First-principles data

triclinic CuGeF₆ in #2, -1% biaxial strain in the (001) plane; PBEsol+DMFT; largest lasting moment of a d shell in the paramagnet 0.972 μB; largest instantaneous moment of a d shell 0.988 μB
orthorhombic HfTa₂CN₂ in #71; optB88-vdW; volume 11.3 Å³/atom
monoclinic Li₂InAlSe₂S₂ in #5; r2SCAN; mean electronic relative permittivity 4.672; long-wavelength refractive index (mean over directions) 2.162
orthorhombic AgAlSeTe in #24; PBEsol (remark: doubtful); mean electronic relative permittivity 8.325; long-wavelength refractive index (mean over directions) 2.885
cubic Zr-Pd-Ni-Sn compound ZrPdNiSn in #216; SevenNet-0 (machine-learned potential); elastic constant C11 127.1 GPa; elastic constant C12 143.3 GPa; elastic constant C44 16.49 GPa
rhombohedral lead calcium sulfide PbCaS₂ in #166; PET-OMat-S (machine-learned potential); lowest optical phonon at the zone centre (negative if imaginary) 67.79 cm⁻¹
tetragonal Mg-Sc-Au compound MgScAu₂ in #123; SOGGA; formation energy -0.70 eV/atom
tetragonal Al₄NSb₃ in #121, +4.5% uniaxial strain along [110]; HSE06; calculated smallest direct gap 0.765 eV; energy relative to the unstrained cell 13.96 meV/atom; uniaxial stress, positive in tension 4.246 GPa
orthorhombic aluminum indium nitride AlInN₂ in #31; LDA; volume 12.4 Å³/atom
trigonal tantalum titanium tungsten carbide Ta₂TiWC₂ in #156; MS-B86bl; volume 13.2 Å³/atom
HfTiCu in P4/mmm; LDA; volume 15.9 Å³/atom
orthorhombic Ir-Al compound IrAl₅ in #47, +0.8% biaxial strain in the (010) plane; r2SCAN (remark: without LO-TO splitting); highest zone-center phonon frequency 405 cm-1
rhombohedral In₂Ga₃As₃P₂ in #160; PBEsol; volume 23.8 Å³/atom
Na2Be2SbAs in P-6m2, 1 + 1 superlattice; PBEsol (remark: doubtful); mean electronic relative permittivity 9.395; long-wavelength refractive index (mean over directions) 3.065
wurtzite zinc telluride; r2SCAN; calculated smallest direct gap 1.835 eV; vs experimental value: ZnTe (P63mc): band gap 2.3 eV (nanostructure, micro-photoluminescence of single nanowires at room temperature)
cubic Sr₃NBi in #221; PET-OMAD-S (machine-learned potential); volume 27.6 Å³/atom
rhombohedral bismuth aluminum fluoride BiAlF₆ in #148, at 8 GPa; PBEsol+D3; lowest optical phonon at the zone centre (negative if imaginary) 98.46 cm⁻¹
orthorhombic Sn₂GeSi in #25, +1.5% biaxial strain in the (001) plane; r2SCAN; density of states within about 0.2 eV of the Fermi level 0.039 states/eV per atom; energy relative to the unstrained cell 3.805 meV/atom; mean in-plane stress, positive in tension 1.422 GPa
orthorhombic Ru-Ni-Cu-Al compound RuNiCuAl₃ in #38; SG4; density of states within about 0.2 eV of the Fermi level 0.530 states/eV per atom
monoclinic In-Ag-Sn compound InAg₄Sn in #12; r2SCAN (remark: without LO-TO splitting); highest zone-center phonon frequency 146 cm-1
monoclinic RuPSe in #14; SCAN (remark: doubtful: it includes the strain energy of another functional's geometry); formation energy -0.50 eV/atom
HfNb2O7 in Pa-3; r2SCAN; lowest optical phonon at the zone centre (negative if imaginary) 47.06 cm⁻¹; mean electronic relative permittivity 3.268; long-wavelength refractive index (mean over directions) 1.808; birefringence (extraordinary less ordinary index) 0.000
Al3As2Sb in I-4m2, at 4 GPa; PBEsol; volume 23.6 Å³/atom
cubic Be-Pd compound Be₅Pd in #216; HSE06; density of states within about 0.2 eV of the Fermi level 0.115 states/eV per atom
tetragonal BaLaO₂Cl in #99; DD-r2SCANH; calculated smallest direct gap 6.083 eV
ZnHgS2 in Pmn21, +1.5% biaxial strain in the (001) plane, other dimensions held; PET-OMAD-S (machine-learned potential); energy relative to the unstrained cell 4.751 meV/atom; mean in-plane stress, positive in tension 2.119 GPa
rhombohedral barium strontium platinum germanide BaSrPtGe in #160; r2SCAN; volume 36.5 Å³/atom
tetragonal PbSi₄C₅ in #119; GFN1-xTB (tight binding); elastic constant C33 283.2 GPa; elastic constant C44 140.2 GPa; Poisson's ratio (Hill average) 0.238; longitudinal speed of sound in a polycrystal 8.099 km/s; transverse speed of sound in a polycrystal 4.749 km/s; elastic Debye temperature 679.6 K
tetragonal Co-Pt compound CoPt₈ in #139; HSEsol; density of states within about 0.2 eV of the Fermi level 0.613 states/eV per atom; spin polarisation near the Fermi level 1.48 %; largest spin moment on one atom 2.486 μB
cubic calcium zinc oxide CaZn₃O₄ in #221; PBEsol; formation energy -1.72 eV/atom
trigonal Pb₃GeSn₂ in #156; GAM; volume 41.6 Å³/atom
SrCdSn2O6 in R3; PBEsol; shear modulus (Hill average) 46.55 GPa; Young's modulus (Hill average) 124.4 GPa; highest zone-centre vibration of the computed cell 606.7 cm⁻¹; energy of mixing from CdSnO3 and SrSnO3 in the R-3 structure -2.713 meV/atom; Poisson's ratio (Hill average) 0.336; longitudinal speed of sound in a polycrystal 5.413 km/s